formula  space group  system  theory  remark  result  expt.
AlWMo2  P4/mmm, No. 123  -  DFT-r2SCAN  -  elastic constant C13 189.9 GPa; elastic constant C33 349.4 GPa; elastic constant C44 91.46 GPa; Poisson's ratio (Hill average) 0.338; longitudinal speed of sound in a polycrystal 5.699 km/s; transverse speed of sound in a polycrystal 2.822 km/s  -
Cu3Ru2  R-3m, No. 166  -  DFT-PBEsol  -  lowest optical phonon at the zone centre (negative if imaginary) 72.16 cm⁻¹  -
Ti2ZrMoO8  P422, No. 89  -  DFT-HSE06  -  calculated band gap 1.79 eV  -
Ir10NbTa  C2/m, No. 12  -  DFT-r2SCAN  -  density of states within about 0.4 eV of the Fermi level 0.633 states/eV per atom; shear modulus (Hill average) 213.4 GPa; Young's modulus (Hill average) 531.4 GPa; Poisson's ratio (Hill average) 0.245; longitudinal speed of sound in a polycrystal 5.521 km/s; transverse speed of sound in a polycrystal 3.208 km/s  -
RbAlPH  P63mc  -  revTPSS  -  formation energy -0.50 eV per atom  -
ZrZnCu2Se4  I-42m, No. 121  -  SevenNet-0 (machine-learned potential)  -  bulk modulus 55 GPa  -
Fe2NbTi3  P4/mmm, No. 123  -  DFT-HSE06  -  elastic constant C33 305.0 GPa; elastic constant C44 109.2 GPa; Poisson's ratio (Hill average) 0.259; longitudinal speed of sound in a polycrystal 6.918 km/s; transverse speed of sound in a polycrystal 3.944 km/s; elastic Debye temperature 538.1 K  -
KPH  P1, No. 1  -  DFT-PBEsol  doubtful: two programs disagree under PBEsol  hole mass (harmonic mean over directions) 1.779 m_e  -
Sr8SnPbO12  R-3  +2% uniaxial strain along [11-20]  DFT-r2SCAN  -  median energy of the optical transitions 8.629 eV; energy relative to the unstrained cell 1.857 meV/atom; uniaxial stress, positive in tension 1.983 GPa  -
C34H16  P21/c, No. 14  -  r2SCAN+D3(BJ)  -  hole mass (harmonic mean over directions) 2.586 m_e  -
SiO2  P21  +1.5% shear strain between [100] and [010]  DFT-PBEsol  -  mean electron effective mass 0.55 electron masses  SiO2 (amorphous): electron mass = 0.5 m_e (film, tunnelling effective mass, thermally grown thin oxide, Fowler-Nordheim tunnelling)
ScOF  Pmmn, No. 59  -  rev-vdW-DF2  -  volume 11.8 Å³ per atom  ScOF (P21/c): volume = 11.46 Å³/atom (diffraction)
montroydite (HgO)  -  -1.5% axial strain in the [100] direction  PBEsol+D3(BJ)  doubtful: it relaxed to a cell whose proportions differ from the given one's by over 8%  hole mass (harmonic mean over directions) 0.642 m_e; energy relative to the unstrained cell 0.537 meV/atom; uniaxial stress, positive in tension -0.893 GPa  -
NiNb  Pmma, No. 51  +2.4% axial strain in the [001] direction  SCAN  -  calculated band gap 0.00 eV  -
BaSeCl  Immm, No. 71  -  DFT-HSE06  -  formation energy -2.16 eV per atom  -
Mg5S3Se2  Cm, No. 8  -  SevenNet-0 (machine-learned potential)  without LO-TO splitting  highest zone-center phonon frequency 323 cm⁻¹  -
Pt2NbMg  P4/mmm, No. 123  -  DFT (LDA)  -  density of states within about 0.2 eV of the Fermi level 0.394 states/eV per atom  -
AlRhTa4  I422, No. 97  -  MACE-MPA-0 (machine-learned potential)  -  elastic constant C44 52.73 GPa; Poisson's ratio (Hill average) 0.386; longitudinal speed of sound in a polycrystal 4.723 km/s; transverse speed of sound in a polycrystal 2.036 km/s; elastic Debye temperature 264.8 K  -
Mg6S2SeTe3  P3m1, No. 156  -  DFT-PBEsol  -  mean electron effective mass 0.22 electron masses  -
AuPd2Pt  P4/mmm, No. 123  -  DFT-r2SCAN  -  density of states within about 0.2 eV of the Fermi level 1.425 states/eV per atom; mean Fermi velocity 2.735 10⁵ m/s  -
B4NPAs2  P-4m2, No. 115  -  MACE-MPA-0 (machine-learned potential)  doubtful: it relaxed to a cell whose proportions differ from the given one's by over 8%  elastic constant C44 133.4 GPa; Poisson's ratio (Hill average) 0.277; Vickers hardness (empirical estimate) 13.73 GPa; longitudinal speed of sound in a polycrystal 8.209 km/s; transverse speed of sound in a polycrystal 4.559 km/s; elastic Debye temperature 673.8 K  -
Al8Ni2Rh4PtIr  Imm2, No. 44  -  DFT-r2SCAN  -  lattice constant a 5.819 Å; lattice constant b 8.479 Å; lattice constant c 8.502 Å; density 8.964 g/cm³; mean distance to the nearest neighbour 2.549 Å; shortest distance from Ir to its first shell of neighbours 2.540 Å  -
ZnNa4Sb2  R-3m, No. 166  -  DFT-r2SCAN  -  formation energy -0.48 eV per atom  -
Rb2ZrClBr5  I4mm  -  SCAN+rVV10  -  median energy of the optical transitions 8.164 eV  -